Computed values

Task: estimate the r2SCAN result for interstitial O in Sr2YPaO6 (P21/c).
Answer: O binding energy (one added atom) -0.39 eV, change in cell volume induced by one extra oxygen atom 6.7 Å^3 and M_tot(host cell + one O atom) − M_tot(host cell) 0.00 μB

Task: estimate the r2SCAN+rVV10 result for W2TcSn (Fm-3m, no. 225).
Answer: volume per atom 16 Å³/atom

Task: estimate the r2SCAN+rVV10 result for GdSCl (Pmmn, no. 59).
Answer: E_form -2.5 eV per atom

Q: What does r2SCAN give for L12 Pt3Ga (Pm-3m, no. 221)?
A: The magnetization M is 0.0 μ_B/atom.

Q: What does r2SCAN give for PrPtGeSi2 (Imm2, no. 44)?
A: The E_form is -0.8 eV per atom.

Q: What does PBE give for the La2Rh (100) surface (I4/mcm, no. 140)?
A: The surface formation energy is 0.5 J/m^2.

Task: estimate the PBE result for Ba2CaAl2Si2 (Immm, no. 71).
Answer: E_form -0.4 eV per atom

Task: estimate the vdW-DF-cx result for Ac2BiI2 (P-3m1).
Answer: energy cost of exfoliation per unit area (ΔE_exf) 12.7 meV Å⁻²

Task: estimate the r2SCAN+rVV10 result for TlScTe2 (R-3m, no. 166).
Answer: volumetric mass density 6.73 g/cm³, formation energy ΔEcp relative to the most competing phases -50 meV per atom and atomization energy per atom 3.97 eV per atom

Q: What does VASP (PBE) and PyCCE give for NV in diamond (charge state −1, cap: Ge, strain: (−1, −1, +0.5)%, ¹³C abundance: 3.55%)?
A: The isotropic ¹³C HFCC at C1 is 105 MHz, the number of nuclear memories per center is 1.04, the Ramsey coherence time T2* is 0.881 µs and the spin–spin relaxation time T2 (Hahn echo) is 0.284 ms.

Task: estimate the r2SCAN result for CaHoAl6 (P-6m2, no. 187) (remark: 4f moments left out).
Answer: magnetization M 0.0 μ_B/atom

Task: estimate the r2SCAN result for ErMo6Se8 (R-3, no. 148).
Answer: volume per atom 20 Å³/atom

Task: estimate the VASP (PBEsol with hybrid band edges) result for Cu2O with 10^17.5 magnesium dopant atoms per cubic centimetre, synthesized at 890 °C with the anion share set to 1.
Answer: common logarithm of the compensating charge per cubic centimetre 19.3

Q: What does HSE06, with the vacuum from r2SCAN+rVV10 give for the LuInF6 (01-12) surface (R-3, no. 148) (against: GaAs)?
A: The HSE06 depth of the valence band maximum below the vacuum level is 10.56 eV and the E_vac − EC (HSE06) is 2.69 eV.

Q: What does r2SCAN give for Cd2P2O7 (C2/m, no. 12)?
A: The volume per atom is 12 Å³/atom.
Experiment gives Cd2P2O7 (P-1) a volume of 12.12 Å³/atom (292 K, diffraction).

Q: What does r2SCAN give for the KNiIn4 (010) surface (Cmcm, no. 63) (alternative termination, non-spin-polarized)?
A: The surface formation energy is 0.6 J/m^2.

Task: estimate the r2SCAN+rVV10 result for PbO2 (P-3m1, no. 164).
Answer: magnetization M 0.0 μ_B/atom

Q: What does VASP (PBEsol, Makov-Payne) give for S in Al30Ga18N48 at +1% strain?
A: The depth of the thermodynamic transition level ε(+/−) is -0.635 eV and the U (correlation energy) is 1.36 eV.

Q: What does r2SCAN+rVV10 give for the HgZn2F6 (10-11) surface (P-31m, no. 162)?
A: The ionisation energy I at the semilocal level is 8.39 eV and the χ (semilocal DFT) is 5.90 eV.

Task: estimate the a learned potential, on a structure that the potential relaxed and DFT didn't result for CaRh2Al4Si3 (P-3m1).
Answer: V_MLIP (MLIP-relaxed geometry, not DFT-relaxed) 17.62 Å³/atom, formation energy from a machine-learning potential on its own relaxed structure without DFT relaxation -0.572 eV per atom and MLIP energy above competing phases (MLIP-relaxed structure, no DFT relaxation) 56 meV per atom

Task: estimate the r2SCAN result for ThCuAs2 (P4/nmm).
Answer: E_form -0.9 eV per atom

Q: What does r2SCAN give for Ti3AlC2 (P63/mmc)?
A: The volumetric mass density is 4.25 g/cm³, the formation energy ΔEcp relative to the most competing phases is -9 meV per atom, the atomization energy per atom is 6.36 eV per atom and the DOS(EF) is 0.28 per eV per atom.
Experiment gives it a density of 4.21 g/cm³.

Q: What does r2SCAN+rVV10 give for BaAuSi (P63/mmc, no. 194)?
A: The theoretical Eg is 0.0 eV.

Task: estimate the PBE result for the (001) surface of HgInAsSe (P-4m2) (another cut).
Answer: surface formation energy 0.8 J/m^2